Calculated properties

Ba1 Fe1 O6 Te1(11-20) surface (P312) (10.2-Å-thick slab) was studied in HISS, where its largest spin moment on one atom equals 3.493 μB. Re on the Nb site in barium metaniobate (Pbam) (1-in-8 replacement) was studied in HSE06 (remark: doubtful: differences from other cells or methods may come from unequal k-meshes, smearings or other settings), where its largest spin moment on one atom equals 0.990 μB. A neutral vacant P site (site 1 of 2) in ordered K0.5Na0.5MgP (P4mm) (24-atom supercell) was studied in HLE17, where its largest spin moment on one atom equals 0.024 μB. Within LDA, ScNiF5 (C2/c) (remark: not the ground state) is found to have a largest spin moment on one atom of 1.681 μB. Within HISS, S5 Se3 V1 W3 (P3m1) is found to have a largest spin moment on one atom of 1.201 μB. N on the O site (3-fold site) in Br2 Ca1 H2 O2 Pb1 (Cm) (1-in-8 replacement) was studied in PBE0 (remark: doubtful: the result may have an error that comes from the set-up or the analysis), where its largest spin moment on one atom equals 0.239 μB. Cs1 Mo2 O8 V1(10-10) surface (P-3m1) (14.7-Å-thick slab) was studied in HISS, where its largest spin moment on one atom equals 1.622 μB. In experiments on Mn3N2 (I4/mmm), the ordered moment is 3.4 μB (for Mn, 11 K, neutron powder diffraction). manganese(II) nitride (P4/mmm) was studied in HSE06, where its largest spin moment on one atom equals 3.827 μB. Within HSE06, Pd9 Ta2 V1 (P4/mmm) (remark: not the ground state) is found to have a largest spin moment on one atom of 2.499 μB. Within HSE12s, Ag1 In2 Mn1 Te4 (I-42m) is found to have a largest spin moment on one atom of 4.638 μB. Within r²SCAN, N on the O site in Ir1 K4 O4 (C2/m) (1-in-16 replacement) (remark: doubtful: two programs disagree under PBEsol) is found to have a largest spin moment on one atom of 1.357 μB. Within LDA+U, In2 Mn1 O8 Te1 (Cmmm) is found to have a largest spin moment on one atom of 3.031 μB.